{"compound": "Ga2InScO6", "space_group": "No. 8", "system": "-1% biaxial strain in the (001) plane", "method": "PBE", "volume [Å³/atom]": 12.3}
{"compound": "AlGa2N2Sb", "space_group": "No. 156", "method": "r2SCAN+rVV10", "volume [Å³/atom]": 16.2}
{"compound": "SbAsP2", "space_group": "No. 1", "method": "LDA", "volume [Å³/atom]": 21.5}
{"compound": "NbSc2SrO6", "space_group": "No. 155", "method": "MACE-MPA-0 (machine-learned potential)", "volume [Å³/atom]": 13.1}
{"compound": "ScNbO4", "space_group": "P-4m2", "method": "PBE", "volume [Å³/atom]": 10.9}
{"compound": "theta-tantalum(III) nitride", "space_group": "No. 187", "method": "r2SCAN", "volume [Å³/atom]": 10.8, "measured": "volume = 10.78 Å³/atom (diffraction)"}
{"compound": "Ti3NiCu2S8", "space_group": "No. 166", "system": "-0.8% biaxial strain in the (0001) plane", "method": "CHGNet 0.3.0 (machine-learned potential)", "volume [Å³/atom]": 17.3}
{"compound": "HAuO2", "space_group": "Pmn21", "method": "r2SCAN", "remark": "doubtful: the cell's symmetry or starting geometry may have kept it from a lower structure", "volume [Å³/atom]": 10.1}
{"compound": "SnIn2CdO6", "space_group": "No. 187", "method": "r2SCAN+rVV10", "volume [Å³/atom]": 13.6}
{"compound": "InBN2", "space_group": "No. 156", "method": "revPBE", "volume [Å³/atom]": 10.9}
{"compound": "Hf4Co4Si7", "space_group": "No. 139", "system": "-1% biaxial strain in the (001) plane", "method": "PET-MAD-S 1.6 (machine-learned potential)", "volume [Å³/atom]": 13.4}
{"compound": "FeMnV2", "space_group": "No. 123", "method": "PBEsol", "volume [Å³/atom]": 11.4}